{"compound": "LaGaO3", "space_group": "Imma", "method": "PBEsol", "B_0 [GPa]": 179, "experiment": "LaGaO3 (Pnma): bulk modulus 165 GPa (second-order Birch-Murnaghan fit to published V-P data)"}
{"compound": "Ba2NbIrO6", "space_group": "Fm-3m", "method": "r2SCAN", "B_0 [GPa]": 186}
{"compound": "Al8As7Sb", "space_group": "R3", "method": "PBEsol", "B_0 [GPa]": 69}
{"compound": "C3H3BrN2O3", "space_group": "P21/m", "method": "r2SCAN+D3(BJ)", "B_0 [GPa]": 12}
{"compound": "RuN3O3Cl", "space_group": "P63mc", "method": "rVV10", "B_0 [GPa]": 14}
{"compound": "SrB6 (strontium hexaboride)", "space_group": "Pm-3m", "method": "HSE06", "B_0 [GPa]": 154}
{"compound": "KHF2 (potassium bifluoride)", "space_group": "C2/m", "system": "same cell size and shape as TlHF2", "method": "N12", "B_0 [GPa]": 9, "experiment": "unstrained KHF2 (I4/mcm): bulk modulus 25.1 GPa (powder)"}
{"compound": "Ti3Ga3Al2", "space_group": "Pmmm", "method": "HSE06", "B_0 [GPa]": 119}
{"compound": "SrAg6As2", "space_group": "P4/mmm", "method": "PBEsol", "B_0 [GPa]": 81}
{"compound": "Mn4FeIr3", "space_group": "I4/mmm", "method": "r2SCAN", "B_0 [GPa]": 175}
{"compound": "ZrW2", "space_group": "P63/mmc", "method": "SevenNet-0 (machine-learned potential)", "B_0 [GPa]": 212}
{"compound": "Co2ZnGa", "space_group": "I4/mmm", "method": "PET-OMat-S (machine-learned potential)", "B_0 [GPa]": 135}
{"compound": "MgInGaTe4", "space_group": "I-4", "method": "MACE-MPA-0 (machine-learned potential)", "B_0 [GPa]": 27}
{"compound": "wurtzite mercury telluride", "method": "r2SCAN+rVV10", "B_0 [GPa]": 42, "experiment": "HgTe (zincblende, F-43m): bulk modulus 43 GPa"}
{"compound": "GdSb2O4Cl", "space_group": "P4/mmm", "method": "MACE-MPA-0 (machine-learned potential)", "B_0 [GPa]": 80}
{"compound": "Mg2ZrNi4Ge", "space_group": "P4/mmm", "method": "PBEsol", "B_0 [GPa]": 132}